Calculated properties

Formula & Space group & Case & Functional & Remark & Result & observed \\
\hline
NaFeAs & P4/nmm & - & r²SCAN & - & density of states within about 0.2 eV of the Fermi level 0.734 states/eV per atom; largest spin moment on one atom 2.650 μB & ordered moment 0.17 μB (for Fe) \\
monoclinic CoPt2NiAl4 & No. 6 & - & LDA & - & density of states within about 0.2 eV of the Fermi level 0.292 states/eV per atom & - \\
Na2MnNiO4 & I-4m2 & -1.6% biaxial strain in the (100) plane & PBEsol & - & density of states within about 0.2 eV of the Fermi level 0.260 states/eV per atom; spin polarisation near the Fermi level 24.28 %; largest spin moment on one atom 3.260 μB; energy relative to the unstrained cell 4.441 meV/atom; mean in-plane stress, positive in tension -4.436 GPa & - \\
trigonal Hf4Sn2CN & No. 164 & lattice fixed to that of Ti4Sn2CN & SCAN & - & density of states within about 0.2 eV of the Fermi level 0.270 states/eV per atom & - \\
gray antimony (Sb) & - & +2.4% [0001] uniaxial strain & PBE & doubtful: the k-mesh, or the interpolation on it, may be too coarse & density of states within about 0.2 eV of the Fermi level 0.077 states/eV per atom & - \\
hexagonal TiReSi & No. 189 & +2% [0001] uniaxial strain & r²SCAN & - & density of states within about 0.2 eV of the Fermi level 0.233 states/eV per atom; energy relative to the unstrained cell 4.902 meV/atom; uniaxial stress, positive in tension 5.406 GPa & - \\
tetragonal LaPd2Ge2 & No. 139 & shear strain of +6.75% between the [100] and [001] directions & PBE & - & density of states within about 0.2 eV of the Fermi level 0.562 states/eV per atom; energy relative to the unstrained cell 13.68 meV/atom; shear stress 3.220 GPa & - \\
HfPtS2Te2 & - & 2D sheet, uniaxial ΔL/L0 = +3% along the in-plane direction orthogonal to a shortest lattice vector & optB86b-vdW & doubtful & density of states within about 0.2 eV of the Fermi level 0.219 states/eV per atom & - \\